DFT results

PBE+D3(BJ) gives ordered BiSbSe$_{1.5}$Te$_{1.5}$ in No. 8 a volume of 30 Å³/atom.
PET-OMat-S (machine-learned potential) gives the (100) surface of MnSeO3 in Pnma (12.0 Å film) (remark: not the ground state) a surface energy of 0.5 J/m2.
DFT (PBEsol) predicts that wolframite-type MgWO4 in P2/c has a calculated smallest direct gap of 3.414 eV. In experiments on it, the band gap is 4.06 eV (wolframite, monoclinic).
DFT (r2SCAN) gives the (11-20) surface of breithauptite (NiSb) in P63/mmc (5.9 Å film) a mean distance to the nearest neighbour of 2.514 Å, a distance between the film's outermost nuclei of 3.988 Å and a shortest distance between two atoms of 2.475 Å.
rSCAN predicts that a two-dimensional crystal of germanium carbide in No. 194 (3 layers) has a calculated band gap of 1.0 eV.
AM05 gives PdNiSi$_{2}$(010) surface in No. 26 (17.8 Å film) a work function of 4.2 eV.
DFT (PBE) gives zinc blende aluminum monophosphide(110) surface in No. 216 (7.7 Å film) an electron affinity of 4.3 eV.
LAK predicts that KBi2 in Fd-3m (remark: doubtful: the k-mesh, or the interpolation on it, may be too coarse) has a density of states within about 0.4 eV of the Fermi level of 0.248 states/eV per atom.
DFT-LDA gives ordered W$_{0.5}$Mo$_{0.5}$O$_{3}$ in No. 103 (remark: doubtful) a mean electron effective mass of 0.22 m_e.
DFT (PBEsol) predicts that the Co$_{Si}$ defect in zinc blende Si$_{0.5}$Ge$_{0.5}$ (1 in 16) has a lattice constant a of 5.522 Å, a mean distance from the doped site to its 4 nearest neighbours of 2.284 Å and a change in volume per atom of -0.895 %.
DFT (PBE) gives IrRhZnGe(110) surface in No. 216 (6.5 Å film) a mean distance to the nearest neighbour of 2.579 Å, a distance between the film's outermost nuclei of 4.891 Å and a shortest distance between two atoms of 2.523 Å.
DFT (PBEsol) gives a sheet of SnO a lattice constant a of 3.781 Å and a height between the outermost atoms of 2.356 Å.
PET-OMat-S (machine-learned potential) gives HfTi$_{2}$Fe(110) surface in No. 123 (4.2 Å film) a surface energy of 1.5 J/m2.
rev-vdW-DF2 predicts that CoFeTe2 in P-4m2 has a lattice constant a of 3.785 Å, a lattice constant c of 5.956 Å, a density of 7.201 g/cm³, a mean distance to the nearest neighbour of 2.466 Å and a mean spacing of the layers of 5.956 Å.
DFT (PBE) gives Nb2CO in P-6m2 a lattice constant a of 2.987 Å, a lattice constant c of 5.887 Å, a density of 7.805 g/cm³, a mean distance to the nearest neighbour of 2.251 Å and a shortest distance between two atoms of 2.234 Å.
DFT (PBE) gives In2Ge2O7 in Fd-3m a calculated widest gap near the Fermi level of 1.395 eV and a calculated gap between filled and empty levels of 1.395 eV. Experimentally, In2Ge2O7 (C2/m) has a band gap of 4.43 eV.
HSE06@PBE gives HfSnO$_{4}$ in No. 141 a calculated band gap of 4.1 eV.
DFT (PBEsol) gives the Va$_{Si}$ (q = 0) defect (site 3 of 3) in ordered Ge$_{0.25}$Si$_{0.75}$O$_{2}$ in No. 47 (36-atom cell) (remark: doubtful: the moment doesn't fit the electron count, so bands are partly filled on this k-mesh) a calculated widest gap near the Fermi level of 3.641 eV and a calculated gap between filled and empty levels of 0.000 eV.
DFT (r2SCAN) predicts that the In$_{Ge}$ defect in GeSiCSn in No. 186 (1 in 8) has a lattice constant a of 3.722 Å, a lattice constant c of 12.51 Å, a mean distance from the doped site to its 4 nearest neighbours of 2.528 Å and a change in volume per atom of 1.580 %.
DFT (r2SCAN) gives ordered Sn$_{0.375}$Si$_{0.625}$ in No. 215 a formation energy of 0.1 eV/atom.
revPBE predicts that the (111) surface of NaTl-type LiZn in Fd-3m (10.7 Å film) (remark: doubtful: it includes the strain energy of another functional's geometry) has a surface energy of 0.8 J/m2.
DFT (PBE) predicts that the (100) surface of AgCu2Sn in P21/m (10.0 Å film) has a density of states within about 0.2 eV of the Fermi level of 0.360 states/eV per atom.
DFT (r2SCAN) gives N substituting for O (site 6 of 7) in W3MoO12 in Cm (8.33% N) (remark: doubtful) a largest spin moment on one atom of 0.592 μB.
DFT (PBE) gives K3B2Ta2NbO12 in Amm2 a mean electron effective mass of 0.61 m_e.
DFT (PBE) predicts that the (11-20) surface of Hf3Zr in P-6m2 (6.4 Å film) has a work function of 3.2 eV.
PBE+D3(BJ) predicts that a two-dimensional crystal of ordered In$_{0.5}$Ga$_{0.5}$S in No. 160 (1 layer) has a mean distance to the nearest neighbour of 2.444 Å, a height between the outermost atoms of 4.950 Å and a lattice constant a of 3.720 Å.
revPBE predicts that InGaPSb in P3m1 (under -2.4% of biaxial strain in the (0001) plane (on the ordered crystal's own axes)) has a calculated gap between filled and empty levels of 0.000 eV.
DFT-LDA gives the Va$_{Si}$ (q = 0) defect (4-fold site) in ordered Ge$_{0.5}$SiSn$_{0.5}$C in No. 156 (24-atom cell) a density of states within about 0.4 eV of the Fermi level of 0.204 states/eV per atom.
DFT (PBEsol) gives polar orthorhombic hafnium(IV) oxide(100) surface in No. 29 (7.8 Å film) an electron affinity of 3.3 eV. In the lab, HfO2 (phase not stated) shows an electron affinity of 2.7 eV.
r2SCAN+rVV10 gives the Sn$_{i}$ (q = 0) defect in TaSnSe$_{4}$ in No. 10 (24-atom cell) a density of states within about 0.4 eV of the Fermi level of 0.321 states/eV per atom.
DFT (PBEsol) gives the O$_{i}$ (q = 0) defect in CSi$_{3}$ in No. 6 (24-atom cell) a largest shift of a host atom of 0.651 Å.
PW91 predicts that δ′-dititanium nitride(001) surface (8.8 Å film) has a density of states at the Fermi level of 0.497 states/eV per atom.